We ran PBE on Y2HfTiO7 (space group Cm) (+0.5% biaxial strain in the (100) plane) and found that its computed minimum direct energy gap is 4.352 eV.
We ran r2SCAN on orthorhombic B5N2P3 (space group No. 44) and found that its computed electronic band gap is 0.8 eV.
When eta-AuSn4 (space group Ccce) is calculated with PBEsol, the volume is 25 Å3/atom. In experiments on AuSn4 (Aea2), the volume is 24.84 Å³/atom (diffraction).
When beta-Sn (space group I41/amd) (-0.8% uniaxial strain along [110]) is calculated with PBEsol, the density of states within about 0.2 eV of the Fermi energy is 0.467 states/eV per atom, the average Fermi velocity is 13.02 10⁵ m/s, the elastic strain energy is 0.416 meV atom⁻¹ and the stress along the uniaxial loading direction (positive for tension) is -0.626 GPa.
We ran PBEsol on tetragonal NiCuAl2 (space group No. 123) (+0.5% biaxial strain in the (100) plane) and found that its volume is 12 Å3/atom.
We ran PBEsol on cubic NbW3 (space group No. 221) and found that its density of states within about 0.2 eV of the Fermi energy is 1.422 states/eV per atom, its average Fermi velocity is 3.509 10⁵ m/s, its Drude plasma energy ħω_p averaged over directions is 7.736 eV and its bulk resistivity × MFP, directional mean is 4.620 10⁻¹⁶ Ω m².
When rhombohedral K4CdP2 (space group No. 166) (+2% uniaxial strain along [0001]) is calculated with revPBE+D3(BJ), the elastic strain energy is 1.544 meV atom⁻¹ and the stress along the uniaxial loading direction (positive for tension) is 0.760 GPa.
When trigonal Ga3Sc2InN6 (space group No. 156) is calculated with PET-OMat-S+D3(BJ) (machine-learned potential), the bulk elastic modulus is 200 GPa.
We ran PBE on a 2D form of CuPbO2 and found that its density of states within about 0.2 eV of the Fermi energy is 0.244 states/eV per atom.
When trigonal WVSe3Te (space group No. 156) (on the lattice of WMoSe3Te) is calculated with rev-vdW-DF2, the density of states within about 0.4 eV of the Fermi energy is 0.358 states/eV per atom, the spin polarization near EF is -22.47 % and the max. atomic spin moment ms is 0.883 μ_B.
We ran r2SCAN on aluminum and found that its volume is 16 Å3/atom. Experimentally, Al (Fm-3m) has a volume of 16.41 Å³/atom (diffraction).
We ran HSE06@PBE on trigonal In2GaP3 (space group No. 156) (-0.75% uniaxial strain along [0001]) and found that its computed electronic band gap is 1.3 eV.